Within r2SCAN meta-GGA, NbW3Se8 (Imm2, orthorhombic) (-4.5% uniaxial strain parallel to [001]) (remark: doubtful) is found to have a density of states within about 0.4 eV of the Fermi energy of 0.270 states/eV per atom.

Within GGA-PBE, ScGa2BN4 (Pm, monoclinic) is found to have a direction-averaged hole mass mh (harmonic mean) of 0.463 m_e.

NaLiS2 (P6_3/mmc, hexagonal) (+0.75% biaxial strain parallel to (0001)) was studied in r2SCAN meta-GGA, where its conduction-band effective mass equals 0.44 m_e.

Within GGA-PBE, Li3N (P6/mmm) (remark: doubtful) is found to have a low-frequency dielectric constant of 11.0. In the lab, it shows a static permittivity of 10.5 (in the basal plane, infrared reflectivity).

Ge2SSe (R-3m, rhombohedral) was studied in PET-MAD-S 1.6 (machine-learned potential), where its cell volume per atom equals 21.2 A^3/atom.

CdHgO2 (P4/mmm, tetragonal) (+2.25% uniaxial strain parallel to [100]) was studied in SevenNet-l3i5 (machine-learned potential), where its cell volume per atom equals 14.4 A^3/atom. Experiment gives unstrained CdHgO2 (C2/m) a volume of 15.04 Å³/atom (diffraction).

GaIn6P7 (R3m) (-0.8% biaxial strain in the (0001) plane) was studied in r2SCAN meta-GGA, where its conduction-band effective mass equals 0.11 m_e.

Within SCAN, LaCrTeO6 (P-31c, trigonal) is found to have a magnetization M of 0.33 μ_B/atom.

Within GFN1-xTB (tight binding), hcp Ag (P63/mmc) (-3.6% biaxial strain in the (0001) plane) is found to have a lowest zone-center optical phonon frequency (negative if imaginary) of 48.90 cm^-1.

LuYAl2O6 (P4/mmm, tetragonal) was studied in GGA-PBEsol, where its calculated density equals 7.022 g cm⁻³, its average nearest-neighbor distance ⟨dNN⟩ equals 1.976 Å, its unit-cell edge length a equals 3.658 Å, its c lattice constant equals 7.314 Å and its average nearest-neighbor distance at the 12-coordinate Lu site equals 2.576 Å.

CsCl-type ScAg was studied in r2SCAN meta-GGA, where its C44 equals 47.54 GPa, its polycrystalline Poisson's ratio ν (Hill average) equals 0.319, its vL (polycrystal) equals 4.659 km s⁻¹, its S-wave velocity of the polycrystalline material equals 2.404 km s⁻¹ and its Debye temperature ΘD from the average sound velocity equals 295.2 K.

Within r2SCAN+D3(BJ), tetragonal Bi2Pd is found to have an E_form of -0.16 eV atom⁻¹.

Within r2SCAN meta-GGA, Hg2SbCl (R3m) is found to have a density of states within about 0.2 eV of the Fermi energy of 0.173 states/eV per atom and an average vF of 3.279 10⁵ m/s.

RhNiAl2 (P4/mmm, tetragonal) (-1.2% uniaxial strain parallel to [001]) was studied in GGA-PBE, where its cell volume per atom equals 12.8 A^3/atom.

Within GGA-PBEsol, Zn3PBi (Pmm2, orthorhombic) (+0.8% biaxial strain parallel to (001)) is found to have a cell volume per atom of 21.7 A^3/atom.

C15b MgCu4Sn was studied in optB88-vdW (remark: doubtful: it includes the strain energy of another functional's geometry), where its E_form equals -0.12 eV atom⁻¹.